| formula | symmetry | method | average volume per atom [Å3/atom] | observed |
|---|---|---|---|---|
| Sb2Se2Te | R-3m | SevenNet-0+D3(BJ) (machine-learned potential) | 28 | Sb2Se2Te (R3m): volume 28.79 Å³/atom (diffraction) |
| Fe2Cu4PtNi | Amm2 | DFT (PBEsol) | 12 | - |
| Cu3TaTe2Se2 | Cmm2 | PET-OMat-S+D3(BJ) (machine-learned potential) | 23 | - |
| ZrTi2N3 | Immm | DFT (PBE) | 11 | - |
| CsCl-type CsBr | Pm-3m | PET-OMAD-S+D3(BJ) (machine-learned potential) | 36 | - |
| Ti3Nb2N5 | Immm | DFT (PBEsol) | 10 | - |
| ZrPtGe2 | Pmn2_1 | MACE-MPA-0 (machine-learned potential) | 18 | - |
| W3MoS4Te3Se | Pm | r²SCAN+D3(BJ) | 21 | - |
| In3Ga2P5 | I-4m2 | DFT-LDA | 23 | - |
| Sn3SiC4 | P-43m | PET-MAD-S 1.6 (machine-learned potential) | 14 | - |
| PdSeO3 | P2_1/m | rev-vdW-DF2 | 15 | volume 15.14 Å³/atom (193 K, diffraction) |
| CdCN2 | C2/m | MACE-MPA-0 (machine-learned potential) | 14 | CdCN2 (R-3m): volume 13.10 Å³/atom (diffraction) |